First-principles data

PET-MAD-S 1.6 (machine-learned potential) run on ScSbS2 in P1 (remark: doubtful) finished: volume = 25 Å³/atom
HSE run on Ag2La2ON3 in Pm finished: bulk modulus B = 88 GPa
r2SCAN+rVV10 run on Rh2PtInB in P4/mmm, cell parameters taken from Rh2NiInB (remark: doubtful: the average over energy may be far from the value at the Fermi level itself, and can even change the other way) finished: density of electronic states g(E) within roughly 0.2 eV on either side of the Fermi level = 0.184 states/eV per atom
LDA run on CsPbBiF6 in P312 finished: volume = 22 Å³/atom
r²SCAN run on WPt5 in P-62m finished: lowest zone-center optical phonon frequency (negative if imaginary) = 73.68 1/cm
GFN1-xTB (tight binding) run on WMoSe4 in Cm, 4 GPa finished: volume = 18 Å³/atom
LDA run on TiAs in P63/mmc, at 2.5 GPa finished: volume = 16 Å³/atom
r2SCAN+D3(BJ)-ATM run on Y2C electride in R-3m, (0001) biaxial strain, ε = -0.8% finished: volume = 23 Å³/atom; vs experiment: unstrained Y2C (R-3m): volume 22.71 Å³/atom (diffraction)
GGA-PBEsol run on Ti2AgH2 in I4/mmm (remark: without LO-TO splitting) finished: highest-frequency Γ mode without LO–TO splitting = 1329 1/cm
HSE run on CaZrH6 in Fm-3m finished: formation energy per atom = -0.1 eV atom⁻¹
GGA-PBEsol run on KNa2As in Pmmn finished: formation energy per atom = -0.4 eV atom⁻¹
PET-OMAD-S+D3(BJ) (machine-learned potential) run on Na2ZrCl6 in R-3 (remark: without LO-TO splitting) finished: highest-frequency Γ mode without LO–TO splitting = 316 1/cm